First-principles data

1. YGe2 [I41/amd], +2% biaxial strain in the (001) plane: r²SCAN lattice parameter a 4.048 Å, c 16.26 Å, crystallographic density Dx 5.839 g/cc, ⟨dNN⟩ 2.730 Å, smallest first-neighbour distance of germanium 2.528 Å, d_max from Ge to its first coordination shell 2.549 Å; vs measured: unstrained YGe2 (ThSi2 type, I41/amd): a = 4.064, c = 13.669 Å (powder X-ray diffraction)
2. sinoite (Si₂N₂O): HSE d_max from O to its first coordination shell 1.622 Å
3. HfIn₂MgO₆ [R-3], keeping the MgLa₂HfO₆ lattice: r²SCAN ⟨dNN⟩ 2.116 Å, ⟨d⟩ from the In site to its 3 NNs 2.136 Å
4. BiAu₄In₂Sb [Amm2], -0.8% [010] uniaxial strain: r²SCAN lattice parameter a 16.88 Å, b lattice parameter 3.933 Å, c 10.79 Å, crystallographic density Dx 12.51 g/cc, ⟨dNN⟩ 2.838 Å, smallest first-neighbour distance of indium 2.846 Å
5. BiK₅O₅ [C2/m]: r²SCAN crystallographic density Dx 3.879 g/cc, ⟨dNN⟩ 2.365 Å, lattice parameter a 12.20 Å, b lattice parameter 5.006 Å, c 7.234 Å, angle β between the conventional lattice vectors a and c 110.2 °
6. La2Bi2O4I3Br [I4mm]: HSE06+D3 calculated E_gap 2.70 eV
7. ordered MgTe₀.₂Se₀.₈ [Immm]: GGA-PBEsol (remark: doubtful) me* 0.28 mₑ
8. NiCo₄Si₅ [P4/m]: HISS magnetization M 0.29 μ_B/atom
9. Li₄Lu [I4/m]: BEEF-vdW volume per atom 21.1 A^3/atom
10. Ga₂AgCuW₄ [Pm], biaxial ε∥ = -1.5%, (001) plane: r²SCAN lattice parameter a 4.310 Å, b lattice parameter 3.132 Å, c 9.033 Å, crystallographic density Dx 14.25 g/cc, ⟨dNN⟩ 2.638 Å, smallest first-neighbour distance of gallium 2.590 Å
11. C15 TaV2 [Fd-3m]: DFT-LDA volume per atom 14.2 A^3/atom; vs measured: volume = 15.29 Å³/atom (diffraction)
12. Ag₄Y₄Se₃STe₄ [Pm], under +5.4% shear between [001] and [010]: r²SCAN mh* (harmonic average over directions) 0.642 mₑ, energy relative to the unstrained structure 4.899 meV per atom, shear stress 1.046 GPa
13. PbFBr, isolated sheet: GW (G0W0@r2SCAN) calculated minimum vertical band gap 5.627 eV
14. wurtzite CdTe [P63mc], +3% shear strain between [0001] and [11-20]: GLLB-SC me* 0.08 mₑ; vs measured: unstrained CdTe (F-43m): electron mass = 0.11 m_e (density-of-states)
15. TiZrThO₆ [Cm], -0.8% [100] uniaxial strain: DD-RSH-CAM+SOC calculated E_gap 6.38 eV
16. NbBi₂LiO₆ [R3]: MACE-MPA-0 (machine-learned potential) elastic stiffness constant C44 21.61 GPa, Poisson's ratio (Hill) 0.288, longitudinal sound velocity vl (polycrystalline) 3.428 km/s, isotropic aggregate VS 1.869 km/s, θD^el 256.4 K